Simulation summary

Task: estimate the PET-OMat-S (machine-learned potential) result for ZrVTa2Si2 (Amm2) (at 6 GPa).
Answer: volume 15.9 Å³ per atom

Q: What does r2SCAN give for ordered W0.75Mo0.25O3 (P4)?
A: The energy of formation is -2.24 eV per atom.

Task: estimate the PBEsol result for HfZr2TiN4 (Pmm2) (+1.5% biaxial strain in the (001) plane).
Answer: volume 11.3 Å³ per atom

Q: What does vdW-DF-cx give for AuCrTe2 (P-3m1)?
A: The volume is 22.9 Å³ per atom.

Q: What does PBE give for La2Cu2In (P4/mbm)?
A: The energy of formation is -0.35 eV per atom.

Task: estimate the GW (G0W0@PBE) result for ordered Ge0.5Si0.5O2 (I-4).
Answer: computed band gap 7.70 eV

Q: What does r2SCAN give for Fe2PtNi (P2/m) (+3% uniaxial strain along [010])?
A: The computed band gap is 0.00 eV.

Task: estimate the rigid-ion Morse (force field) result for ZnSiO3 (Cm) (-1% biaxial strain in the (001) plane).
Answer: volume 9.9 Å³ per atom
When unstrained ZnSiO3 (C2/c) is measured, the volume is 11.05 Å³/atom (diffraction).

Task: estimate the PBE result for antifluorite Li2Se.
Answer: volume 18.1 Å³ per atom
When Li2Se (Fm-3m) is measured, the volume is 18.05 Å³/atom (diffraction).

Q: What does WC give for Cs2AgScCl6 (Fm-3m)?
A: The computed band gap is 3.22 eV.

Task: estimate the PBEsol result for AgIn2Sn2 (I4/mmm) (+1% uniaxial strain along [110]).
Answer: mean transverse strain -0.375 %

Q: What does GFN1-xTB (tight binding) give for Ga2AlAs3 (P3m1) (+1.6% biaxial strain in the (0001) plane)?
A: The energy relative to the unstrained cell is 4.131 meV/atom and the mean in-plane stress, positive in tension is 1.765 GPa.

Task: estimate the MACE-MPA-0 (machine-learned potential) result for NiCoPt2 (Cmmm) (-1% biaxial strain in the (010) plane).
Answer: volume 13.4 Å³ per atom

Q: What does MACE-MPA-0 (machine-learned potential) give for TaTiGe2 (Immm)?
A: The elastic Debye temperature is 339.0 K.

Task: estimate the PBEsol result for HfWO4 (Pc) (+6.75% shear strain between [001] and [010]).
Answer: computed band gap 0.00 eV

Q: What does WC give for an atomically thin sheet of ordered ReS0.5Se1.5?
A: The density of states within about 0.2 eV of the Fermi level is 0.269 states/eV per atom.

Q: What does SevenNet-l3i5 (machine-learned potential) give for Sr2RhO4 (I4/mmm)?
A: The volume is 14.2 Å³ per atom.

Q: What does PET-OMat-S (machine-learned potential) give for Y4Se3 (R-3m)?
A: The lowest optical phonon at the zone centre (negative if imaginary) is 64.42 cm⁻¹.

Q: What does r2SCAN give for ThRu2Ge2 (I4/mmm)?
A: The density of states within about 0.2 eV of the Fermi level is 0.443 states/eV per atom.

Q: What does MACE-MPA-0 (machine-learned potential) give for WHf3O8 (Cmmm)?
A: The lowest optical phonon at the zone centre (negative if imaginary) is 87.29 cm⁻¹.

Task: estimate the r2SCAN result for Hf4Co7Ge6 (Im-3m).
Answer: density of states within about 0.4 eV of the Fermi level 0.396 states/eV per atom

Q: What does PBE give for YAlO3 (R32)?
A: The bulk modulus is 171 GPa.
In the lab, YAlO3 (Pnma) shows a bulk modulus of 192 GPa (isothermal equation of state from diffraction to 8.8 GPa).

Q: What does PBE give for Cd2ZnTe3 (Cm)?
A: The bulk modulus is 37 GPa.

Task: estimate the PBEsol result for CoNi2Ge6 (I4/mmm) (on the lattice of CoNi2Si6).
Answer: density of states within about 0.2 eV of the Fermi level 0.240 states/eV per atom